Calculated properties

Compound, Symmetry, Case, Functional, Remark, Result, expt.
RbScSe2O6, #186, -, DD-RSH-CAM, -, calculated widest band gap in the vicinity of the Fermi level 8.183 eV; calculated ε(lowest unoccupied) − ε(highest occupied) 8.183 eV, "optical gap 4.9 eV (298 K, UV-vis diffuse reflectance)"
Ca2SnO4 (calcium tin oxide), #55, "Gd substitutional on Ca (Gd(Ca)), site fraction 1/8", DFT-r2SCAN, -, calculated widest band gap in the vicinity of the Fermi level 3.185 eV; calculated ε(lowest unoccupied) − ε(highest occupied) 0.000 eV, undoped Ca2SnO4 (Pbam): band gap 5.05 eV
GeSi13, Cm, "P substituting for Si (site 7 of 7), 1 in 65", DFT-HSE06, -, calculated widest band gap in the vicinity of the Fermi level 1.026 eV; calculated ε(lowest unoccupied) − ε(highest occupied) 0.000 eV, -
Ag2Cr3TaS8 (silver chromium tantalum sulfide), #10, "neutral S vacancy defect (Vac(S)) (next to 2 Ag and 3 Cr), 28 atoms/cell", HISS, not the ground state, calculated widest band gap in the vicinity of the Fermi level 1.142 eV; calculated ε(lowest unoccupied) − ε(highest occupied) 1.142 eV; net spin magnetic moment per cell 18 μ_B; largest atomic spin magnetic moment 3.064 μ_B, -
SeS, #19, -, DFT (LDA), -, calculated widest band gap in the vicinity of the Fermi level 1.070 eV; calculated ε(lowest unoccupied) − ε(highest occupied) 1.070 eV, -
GeFCl, #1, "neutral native Ge interstitial (Ge(i)), 36 atoms/cell", r2SCANh, -, calculated widest band gap in the vicinity of the Fermi level 2.378 eV; calculated ε(lowest unoccupied) − ε(highest occupied) 2.378 eV, -
β-Y2NCl3, C2/m, "I substituting for Cl (site 2 of 3), 1 in 18", DFT-HSE06, -, calculated widest band gap in the vicinity of the Fermi level 3.119 eV; calculated ε(lowest unoccupied) − ε(highest occupied) 3.119 eV, -
ScAl4N5 (scandium aluminum nitride), #119, "neutral native Al interstitial (Al(i)), 50 atoms/cell", DFT-PBEsol, "doubtful: the moment doesn't fit the electron count, so bands are partly filled on this k-mesh", calculated widest band gap in the vicinity of the Fermi level 1.362 eV; calculated ε(lowest unoccupied) − ε(highest occupied) 0.000 eV, "Sc0.20Al0.80N (wurtzite, P63mc): band gap 5.4 eV (film, optical absorption)"